DFT results

LiNbO3-type zinc metatitanate [#161]; r²SCAN; heat of formation: -2.67 eV/atom [measured: ZnTiO3 (R-3): formation enthalpy = -2.681 eV/atom (298 K)]
RePd2Co [I4/mmm]; r²SCAN; elastic stiffness coefficient c13: 205.1 GPa; elastic stiffness coefficient c33: 398.9 GPa; elastic stiffness coefficient c44: 159.8 GPa; isotropic Poisson ratio (VRH): 0.316; polycrystalline longitudinal sound velocity: 5.479 km s⁻¹; transverse elastic wave velocity in the polycrystal: 2.840 km s⁻¹
ordered Sc0.4In0.4Ga0.2N [#166]; PBEsol0; computed minimum direct energy gap: 3.742 eV; Voigt–Reuss–Hill shear modulus: 116.2 GPa; Young's modulus (Voigt–Reuss–Hill average): 297.4 GPa; elastic stiffness coefficient c11: 421.6 GPa; elastic stiffness coefficient c12: 149.5 GPa; elastic stiffness coefficient c13: 111.5 GPa
ordered Hf0.8Zr0.2Ir [#123]; GGA-PBEsol; computed E_gap: 0.00 eV
Sc2SnSb [#63]; HSE; heat of formation: -0.90 eV/atom
NbWSe5 [#11], under biaxial strain of +0.8% in the (100) plane; r²SCAN+rVV10; DOS within ~0.4 eV of EF: 0.181 states/eV per atom; energy difference ΔE with respect to the unstrained lattice: 1.189 meV/atom; mean in-plane normal stress in the tension-positive convention: 1.157 GPa
WReS2Te2 [Cm], at 6 GPa; rVV10; volume per atom: 20.4 Å³ per atom
CaSb2RuO6 [#146], -3% [0001] uniaxial strain; SevenNet-0 (machine-learned potential); energy difference ΔE with respect to the unstrained lattice: 1.472 meV/atom; σ (uniaxial, tension positive): -1.076 GPa
Al2NP [#31]; SOGGA11 (remark: without LO-TO splitting); maximum zone-center phonon frequency (no LO-TO splitting): 624 1/cm
WZr2S4Se2 [P-6m2]; GFN1-xTB (tight binding) (remark: doubtful: it relaxed to a cell whose proportions differ from the given one's by over 8%); DOS within ~0.2 eV of EF: 0.896 states/eV per atom
Mg2Ag3Cd3 [#187]; PET-OMAD-S (machine-learned potential); frequency of the lowest Γ-point optical mode (negative values denote imaginary frequencies): 82.36 1/cm
ordered W1.5Mo0.5CuAl5 [#123], under biaxial strain of -0.5% in the (001) plane; r²SCAN; cell length a: 5.287 Å; c lattice constant: 8.217 Å; ρ: 7.551 g/cm³; ⟨dNN⟩: 2.643 Å; shortest Cu nearest-neighbour distance: 2.643 Å; longest Cu bond length in the first coordination shell: 2.711 Å
Sr3Pd7Cu2 [R-3m], at 2.5 GPa; r²SCAN+D3(BJ); volume per atom: 18.0 Å³ per atom
Ti3Si5C8 [#156]; MACE-MPA-0 (machine-learned potential); bulk modulus B: 178 GPa
IrGa4Al [#140]; PET-MAD-S 1.6 (machine-learned potential); frequency of the lowest Γ-point optical mode (negative values denote imaginary frequencies): 81.91 1/cm
FeSi-type ruthenium monosilicide [#198], under biaxial strain of +0.75% in the (111) plane; rSCAN; computed E_gap: 0.27 eV [measured: unstrained RuSi (P213): band gap = 0.26 eV (electrical transport)]